Calculated properties

* Sn8ZrPb7Te16 (C2/m), (010) slab: r2SCAN+rVV10 surface energy 0.45 J/m2
* K8Ag8Bi7GaCl40 (P-1): HSEsol calculated band gap 3.56 eV
* HfTlF5 (P2_1/c): DFT (r2SCAN) depth of the self-trapped hole's level 3.16 eV, hole self-trapping energy 1.368 eV
* Zr4CN (Imma): DFT-PBEsol (remark: the magnetic order is undecided) net moment 0.05 μB/atom
* ordered Zr0.75Ti0.25Zn (P4/mmm), (104) slab: DFT (r2SCAN) surface energy 1.89 J/m2
* InAg2BS4 (I-4): hybrid DFT (HSE06) net moment 0.00 μB/atom
* CuZrSiP (P4/nmm), (110) slab: DFT (r2SCAN) surface energy 1.70 J/m2
* Ti7TaC16O48 (P-1): DFT (r2SCAN) (remark: the magnetic order is undecided) largest atomic moment 0.11 μB, magnetisation 0.01 T, size of the spin polarisation at Fermi level 70 %
* BaSBr (Immm): an estimate of Ce³⁺'s light (PBEsol ΔSCF and a learned potential's force constants, scaled to measurement) estimated energy of Ce³⁺'s 5d-4f emission 2.58 eV
* β-ditantalum nitride, single germanium impurity atom: DFT (r2SCAN) heat of solution of Ge 3.06 eV, heat of solution of Ge at saturation 3.58 eV, change of volume by one atom of Ge 16.3 Å³
* NbSnSrNaO6 (P2_1), (001) slab: r2SCAN+rVV10 semilocal ionisation energy 5.99 eV, semilocal electron affinity 2.00 eV
* Y5Sb3 (P63/mcm): r2SCAN+rVV10 (remark: the magnetic order is undecided) net moment 0.15 μB/atom
* Ga3AlP4 (P-43m), Co on Ga's site: r2SCAN, against HSE06's band edges defect's donor level, below the conduction-band bottom 2.06 eV, defect's acceptor level, above the valence-band top 0.61 eV, defect's deepest level, from the nearer band edge 0.61 eV
* PtS (platinum(II) sulfide) (P4_2/m), interstitial lithium: the study of a defect (r2SCAN, against HSE06's band edges) defect's formation energy in mid-gap, under the growth that favours it 0.80 eV, interstitial's formation energy in mid-gap, from its element -0.98 eV
* Fe8MnTa3 (P3m1), neutral vacancy on the iron sublattice, Fe-rich limit: DFT (r2SCAN) defect formation energy 1.93 eV
* VS2I2 (P-1): DFT (r2SCAN) density 4.17 g/cm³, energy above competing phases 55 meV/atom, cohesive energy 3.22 eV/atom